Calculated properties

## CaGeN$_2$ in #122
r2SCAN+D3(BJ) results
remark: doubtful: it includes the strain energy of another functional's geometry
formation energy per atom: -0.88 eV per atom

## InAl$_2$As$_2$Sb in #44
r2SCAN+D3(BJ) results
remark: doubtful: it includes the strain energy of another functional's geometry
formation energy per atom: -0.39 eV per atom

## AlIn$_3$Ga$_2$Te$_4$S$_4$ in #6
r²SCAN results
remark: doubtful: it includes the strain energy of another functional's geometry
formation energy per atom: -0.48 eV per atom

## Y3BiCl12 in Im-3m
DFT-LDA results
formation energy per atom: -2.13 eV per atom

## α-PbO2-type SnO2 in Pbcn
r²SCAN results
formation energy per atom: -1.89 eV per atom
experiment: SnO2 (tetragonal, P42/mnm): formation enthalpy = -1.995 eV/atom (298.15 K)

## HfPtS$_2$Se$_2$ in #6, sheet, 1 monolayer
optB88-vdW results
formation energy per atom: -0.91 eV per atom

## BaCaPt3O8 in R3m
SevenNet-0 (machine-learned potential) results
formation energy per atom: -1.29 eV per atom

## Pb$_3$Se$_2$Te in #15
rev-vdW-DF2 results
remark: doubtful: it includes the strain energy of another functional's geometry
formation energy per atom: -0.51 eV per atom

## FeCoB$_2$ in #31
GGA-PBEsol results
formation energy per atom: -0.45 eV per atom

## Ti$_2$TaNbB$_8$ in #47
SevenNet-0 (machine-learned potential) results
formation energy per atom: -0.95 eV per atom

## SrPbF$_4$ in #166
SevenNet-0 (machine-learned potential) results
formation energy per atom: -3.15 eV per atom

## MgZnTe2 in R3m
GGA-PBE results
remark: doubtful: it includes the strain energy of another functional's geometry
formation energy per atom: -0.59 eV per atom

## TaNbPN in #1
PET-MAD-S 1.6 (machine-learned potential) results
formation energy per atom: -0.85 eV per atom

## Sn$_3$Ge$_3$Si$_2$ in #42
GGA-PBEsol results
formation energy per atom: 0.08 eV per atom

## K$_4$BiSbO$_5$ in #38
GGA-PBE results
formation energy per atom: -1.35 eV per atom

## AgBiS$_2$ in #166
GGA-PBEsol results
formation energy per atom: -0.27 eV per atom
experiment: AgBiS2 (phase not stated): formation enthalpy = -118.6 kJ/mol (298 K, EMF)

## Sn$_2$PbO$_4$ in #135
optB86b-vdW results
remark: doubtful: it includes the strain energy of another functional's geometry
formation energy per atom: -1.30 eV per atom

## In$_4$Ga$_4$As$_3$P$_5$ in #38
DFT-LDA results
remark: doubtful: it includes the strain energy of another functional's geometry
formation energy per atom: -0.27 eV per atom

## Mn$_2$SbBi in #187
MACE-MPA-0 (machine-learned potential) results
formation energy per atom: 0.05 eV per atom

## In6Al in C2/m
GGA-PBE results
formation energy per atom: 0.06 eV per atom

## Mo$_3$TlTe$_3$ in #176
PET-OMAD-S (machine-learned potential) results
formation energy per atom: -0.25 eV per atom

## WCo in #187
GGA-PBEsol results
formation energy per atom: 0.22 eV per atom

## Sc$_3$GaAlN$_5$ in #8
GGA-PBEsol results
formation energy per atom: -1.50 eV per atom

## Sn2Si3Ge3C2 in P3m1
r²SCAN results
remark: doubtful: it includes the strain energy of another functional's geometry
formation energy per atom: 0.44 eV per atom

## Ru2Sb2TeS in P21
GGA-PBE results
formation energy per atom: -0.32 eV per atom

## K2ZnTe2 in Ibam
GGA-PBE results
formation energy per atom: -0.88 eV per atom

## YTaS$_6$ in #6
SevenNet-0 (machine-learned potential) results
remark: doubtful: it includes the strain energy of another functional's geometry
formation energy per atom: -0.99 eV per atom

## Ni$_3$RuSi$_8$ in #221
r²SCAN results
remark: doubtful: it includes the strain energy of another functional's geometry
formation energy per atom: -0.37 eV per atom

## 3R-MoS2 in R3m, sheet, 1 layer
DFT-LDA results
remark: doubtful: it includes the strain energy of another functional's geometry
formation energy per atom: -1.05 eV per atom

## Pd6SiGe2 in P-6
GGA-PBE results
remark: doubtful: it includes the strain energy of another functional's geometry
formation energy per atom: -0.56 eV per atom

## Sr$_5$Al$_9$ in #166
GGA-PBE results
formation energy per atom: -0.26 eV per atom

## 2H-TaS$_2$ in #194
optB88-vdW results
remark: doubtful: it includes the strain energy of another functional's geometry
formation energy per atom: -1.28 eV per atom
experiment: formation enthalpy = -354 kJ/mol (powder, Kubaschewski's thermochemical tables)